Computed values

Task: estimate the DFT (HSE06) result for Li4CoTeO6 [C2].
Answer: HSE06 starting-point band gap for G0W0 3.91 eV

Q: What does r2SCAN give for Mn₅As₄ [P6₃/mcm]?
A: The maximum on-site magnetic moment is 3.89 Bohr magnetons, the net magnetization is 0.30 T, the Fermi-level spin polarization magnitude is 75 % and the E(lowest non-FM order) − E(FM) is -79 meV per magnetic atom.

Task: estimate the DD-r2SCANH with spin-orbit coupling result for chalcopyrite CaGeN₂.
Answer: Eg^dir − Eg (DD-r2SCANH) 0.00 eV

Q: What does a test of r2SCAN's magnetic order (no splitting calculated) give for LiMnIO6 [P312]?
A: The average altermagnetic spin splitting (HSE06) is 0.000 eV.

Q: What does PBEsol give for CsH₂AsO₄ [Fdd2]?
A: The magnetic moment is 0.00 Bohr magnetons per atom.

Task: estimate the r2SCAN+D4 result for AgBiS₂ [C2].
Answer: theoretical density 6.84 g/cm3
Experiment gives AgBiS2 (matildite, P-3m1) a density of 6.99 g/cm³ (calculated from cell, X-ray).

Q: What does PBEsol give for Sc₃Co [Cmcm]?
A: The formation energy per atom is -0.21 eV/atom.

Q: What does r2SCAN+U+rVV10 give for FeMoI₅ [C2/m]?
A: The theoretical density is 4.92 g/cm3.

Task: estimate the PBE result for NiAs-type MnSe [P63/mmc].
Answer: volume per atom 19.7 Å³/atom
Experimentally, MnSe (P63mc) has a volume of 24.70 Å³/atom (diffraction).

Task: estimate the r2SCAN result for TaRhB [Cmcm] (remark: the magnetic order is undecided).
Answer: maximum on-site magnetic moment 0.09 Bohr magnetons, net magnetization 0.03 T, Fermi-level spin polarization magnitude 14 % and E(lowest non-FM order) − E(FM) 0.1 meV per magnetic atom

Task: estimate the r2SCAN+rVV10 result for Tl₃VS₄ [I4̄3m].
Answer: magnetic moment 0.00 Bohr magnetons per atom

Q: What does HSE06 give for K₄TlF₅ [Immm]?
A: The magnetic moment is 0.00 Bohr magnetons per atom.

Q: What does r2SCAN+rVV10 give for RbKPb₂S₃ [Cc]?
A: The shear modulus is 12 GPa and the E-modulus is 30 GPa.

Q: What does r2SCAN give for TiPt [Cmcm]?
A: The formation energy per atom is -1.00 eV/atom.

Q: What does the learned potential PET-OMATPES, at its own relaxed structure and not DFT's give for GdGeBi₈ [R3̄m]?
A: The mean atomic volume of the MLFF-optimized structure is 33.29 Å³/atom, the formation energy ΔEf with structures relaxed and evaluated by a machine-learned interatomic potential is -0.107 eV/atom and the MLIP energy above competing phases (MLIP-relaxed structures) is 109 meV atom⁻¹.

Task: estimate the r2SCAN result for CsAgS [P213].
Answer: volume per atom 29.3 Å³/atom

Task: estimate the r2SCAN result for KCuZnS₂ [I4̄m2].
Answer: theoretical density 3.86 g/cm3, formation energy with respect to competing phases 21 meV atom⁻¹ and energy of cohesion 3.33 eV/atom
Measurements on KCuZnS2 (tetragonal, I4/mmm) find a density of 3.78 g/cm³ (calculated from X-ray cell).

Q: What does r2SCAN give for RbK₂Pd₂Au₅ [Cmmm]?
A: The magnetic moment is 0.00 Bohr magnetons per atom.

Task: estimate the r2SCAN result for Y₄CO₂Se₂ [R3̄m].
Answer: magnetic moment 0.00 Bohr magnetons per atom

Task: estimate the PBE result for CsVTe₃ [P6₃/mmc].
Answer: volume per atom 36.3 Å³/atom

Task: estimate the an independent-particle absorption spectrum (r2SCAN, shifted to HSE06's gap) result for scheelite SrWO₄ (gap: HSE06, wavelength: 589, thickness: 500).
Answer: calculated optical absorption edge minus bandgap 0.16 eV, n(589 nm) 1.94 and birefringence at 589 nm 0.033
Experimentally, it has a refractive index of 1.8765 (scheelite, single crystal, at 808 nm, in the basal plane, minimum deviation prism).

Q: What does r2SCAN give for ThPtGe [P6₃mc]?
A: The formation energy per atom is -1.20 eV/atom.

Q: What does r2SCAN+U give for KNi₄F₁₂ [R3]?
A: The maximum on-site magnetic moment is 1.65 Bohr magnetons, the net magnetization is 0.24 T and the E(lowest non-FM order) − E(FM) is 12 meV per magnetic atom.

Q: What does HSE06 give for NaBiP₂S₆ [R3]?
A: The calculated direct gap Eg^dir is 3.14 eV.